DFT results

| compound | symmetry | system | method | remark | result | lab value |
|---|---|---|---|---|---|---|
| wurtzite cadmium telluride | P6₃mc | - | PBE | - | volume 35.9 Å³/atom | CdTe (F-43m): volume 34.01 Å³/atom (diffraction) |
| Sr2ZrSnO6 | I4/m | on the lattice of Sr2ZrPbO6 | PBEsol | - | calculated smallest direct gap 3.705 eV | - |
| Pt2Ni2SiGe3 | Pm | -3% biaxial strain in the (001) plane | PET-OMat-S (machine-learned potential) | - | volume 14.6 Å³/atom | - |
| Ta6C5 | C2/m | - | r2SCAN | - | mean distance from the Ta site to its 5 nearest neighbours 2.211 Å | - |
| InGaAlP3 | P3m1 | +1.5% shear strain between [0001] and [11-20] | GW (G0W0@PBE) | - | calculated smallest direct gap 1.624 eV | - |
| CsAuSe | Cmcm | +1.2% uniaxial strain parallel to [100] | r2SCAN+D3(BJ) | - | energy relative to the unstrained cell 0.574 meV/atom; uniaxial stress, positive in tension 0.476 GPa | - |
| TlZnCoF₆ | P3̄1c | - | PBE+U | - | volume 13.7 Å³/atom | - |
| Cd₅Se₄Te | I4̄m2 | - | PBE0 | - | calculated band gap 2.01 eV | CdSe0.8Te0.2 (alloy, P63mc): band gap 1.56 eV (film, optical absorption) |
| Mo₃WSe₈ | Imm2 | - | GFN1-xTB (tight binding) | doubtful: it relaxed to a cell whose proportions differ from the given one's by over 8% | volume 19.7 Å³/atom | - |
| 6H-silicon carbide | P6₃mc | initial space group P63mc | PBEsol | - | energy relative to the zinc blende structure -1.17 meV/atom | - |
| SnSi2O6 | C2 | +2% uniaxial strain along [100] | HSE06@PBE | - | calculated smallest direct gap 5.584 eV | - |
| Ni₄SiGe₃ | Pm | (010) in-plane biaxial strain of +1% | PBE | - | density of states within about 0.2 eV of the Fermi level 0.333 states/eV per atom; mean in-plane stress, positive in tension 1.542 GPa | - |
| WTeO₆ | P4mm | - | PET-OMat-S (machine-learned potential) | doubtful | bulk modulus 199 GPa | - |
| Cu2InAlS4 | P-3m1 | - | PBE | - | volume 21.1 Å³/atom | - |
| K₂Fe₂As₂O₉ | P1̄ | - | PBE+U | - | net magnetic moment 0.00 μB/atom | - |
| In₅P₂As₃ | R3m | - | PBEsol | - | volume 27.0 Å³/atom | - |
| rock salt gallium arsenide | - | - | PET-OMat-S (machine-learned potential) | - | shear modulus (Hill average) 18.96 GPa; Young's modulus (Hill average) 51.45 GPa; energy relative to the wurtzite structure 322.8 meV/atom; Poisson's ratio (Hill average) 0.357; longitudinal speed of sound in a polycrystal 3.725 km/s; transverse speed of sound in a polycrystal 1.757 km/s | GaAs (F-43m): shear modulus 46.6 GPa, Poisson's ratio 0.24, longitudinal speed of sound 5.15 km/s (acoustic velocity for backward Brillouin scattering), transverse speed of sound 3.35 km/s (single crystal, 300 K, piezoelectrically active shear mode); GaAs (zincblende, F-43m): Young's modulus 120 GPa |
| Ga₇P₄As₂Sb | Cm | - | SevenNet-l3i5 (machine-learned potential) | - | shear modulus (Hill average) 33.79 GPa; Young's modulus (Hill average) 86.22 GPa; Poisson's ratio (Hill average) 0.276; Vickers hardness (empirical estimate) 5.102 GPa; longitudinal speed of sound in a polycrystal 4.864 km/s; transverse speed of sound in a polycrystal 2.705 km/s | - |
| Ti₄WC₂N₃ | R3m | - | r2SCAN | - | formation energy -1.31 eV/atom | - |
| beta-sodium disulfide | P6₃/mmc | (112̄0) in-plane biaxial strain of +1.5% | PET-MAD-S 1.6 (machine-learned potential) | - | energy relative to the unstrained cell 1.775 meV/atom; mean in-plane stress, positive in tension 0.825 GPa | - |
| HgTe | P3221 | - | PBE+D3(BJ)-ATM+SOC | - | calculated band gap 0.39 eV | HgTe (zincblende, F-43m): band gap 0.0 eV (298 K, zero-gap, direct) |
| TiIn | P4/mmm | - | PW91 | - | density of states within about 0.2 eV of the Fermi level 0.845 states/eV per atom; mean Fermi velocity 3.532 10⁵ m/s | - |
| LiCoAl2 | Fm-3m | - | r2SCAN | - | formation energy -0.32 eV/atom | - |
| strontium manganite | Pm3̄m | - | RPBE | not the ground state; doubtful | density of states within about 0.2 eV of the Fermi level 0.367 states/eV per atom; spin polarisation near the Fermi level 62.73 % | - |